Computed values

According to DFT-PBE, the (100) surface plane of Ge5 Si1 [No. 119] (H-terminated 6.0 Å slab) has an ionization potential (IP) of 4.56 eV.
At the DFT-r2SCAN level, a two-dimensional crystal of Ge1 Sb2 Se4 [No. 160] (1 layer thick) (remark: doubtful) shows an ionization potential (IP) of 5.81 eV.
According to DFT-PBE, the (0001) surface plane of t-Te (film 9.9 angstroms in thickness) has a vacuum work function of 4.48 eV. When Te (P3121) is measured, the work function is 4.7 eV (contact potential).
According to DFT-PBEsol, the (010) surface of TaNb2N3 [Amm2] (7.3 Å film) has a vacuum work function of 4.23 eV.
According to AM05, the (11-20) surface of GaAl2P3 [P3m1] (3.9 Å film) has an ionization potential (IP) of 5.69 eV.
According to DFT-PBE, the (11-20) surface plane of As1 Ga1 In1 P1 [No. 160] (film 8.1 angstroms in thickness) has a conduction band minimum below the vacuum level of 3.88 eV.
According to DFT-r2SCAN, the (010) surface plane of Ni2 Pd3 Pt1 Si3 [No. 38] (film 21.1 angstroms in thickness) has a surface energy of 1.97 J/m2.
According to DFT-PBE, a neutral gallium vacancy in Al1 Ga1 Mg1 O4 [No. 74] (28-site supercell, all Δμ = 0 relative to the elemental phases) has an E_f of 8.69 eV.
At the DFT-PBE level, YSi2TaO8 [I-4m2] shows a reciprocal of the direction-averaged inverse hole effective mass of 2.529 m0.
According to rev-vdW-DF2, the (010) surface of Hf2CN [C2/m] (6.5 Å film) has a vacuum work function of 3.64 eV.
According to DFT (LDA), the (010) surface of WP2 [Cmc21] (22.4 Å film) has a vacuum work function of 5.13 eV.
According to DFT-PBE, a neutral native oxygen interstitial in O3 Sc2 [No. 167] (cell size N_atoms = 40) has a computed largest spacing between adjacent energy levels near the Fermi level of 3.882 eV and a computed highest occupied to lowest unoccupied eigenvalue gap of 3.882 eV. Experimentally, undoped O3 Sc2 (Ia-3) has an optical gap of 5.65 eV (polycrystal, Tauc analysis of the UV absorption edge).
According to SevenNet-l3i5 (machine-learned potential), Al1 Ga2 In1 O6 [No. 146] has a K_0 of 187 GPa.
At the DFT-PBEsol level, ordered ZnTe0.25Se0.75 [No. 215] shows a n_e − n_o of 0.000.
According to PBE+D3(BJ), a neutral Te vacancy (site 3 of 6) in ScSb3Te6 [Cm] (30-atom cell, from the pure elements) has an E_f of 3.37 eV.
At the vdW-DF-cx level, a neutral gallium-on-sulfur antisite defect (site 2 of 4) in Ga9 In3 S9 Se1 Te2 [No. 157] (cell size N_atoms = 24) (remark: doubtful: the moment doesn't fit the electron count, so bands are partly filled on this k-mesh) shows a M_tot per cell of 0.835 μ_B and a maximum site-projected spin moment of 0.223 μ_B.